Simulation summary

monoclinic PdAu5Al6 in C2/m / MACE-MPA-0 (machine-learned potential) (remark: without LO-TO splitting) / highest zone-center phonon: 315 cm-1
rhombohedral BaTiO3, (0001)-plane biaxial strain: +1.2% / PBE (remark: without LO-TO splitting) / highest zone-center phonon: 531 cm-1 [experiment: unstrained BaTiO3 (R3m): highest zone-centre phonon 522 cm⁻¹ (single crystal, Raman scattering)]
hexagonal Ag3Cu3Sn2 in P-6m2 / MACE-MPA-0 (machine-learned potential) (remark: without LO-TO splitting) / highest zone-center phonon: 163 cm-1
GeBi2Te4, sheet, +1% biaxial strain in its plane / r2SCAN (remark: without LO-TO splitting) / highest zone-center phonon: 150 cm-1
HfS2, two-dimensional structure / PBEsol (remark: without LO-TO splitting) / highest zone-center phonon: 324 cm-1
tetragonal HfWO4 in P4/mmm / PBE (remark: without LO-TO splitting) / highest zone-center phonon: 631 cm-1
tetragonal Ru2GeSi in P4/mmm / PET-OMat-S (machine-learned potential) (remark: without LO-TO splitting) / highest zone-center phonon: 399 cm-1
hexagonal InSn in P6_3/mmc / MACE-MPA-0 (machine-learned potential) (remark: without LO-TO splitting) / highest zone-center phonon: 116 cm-1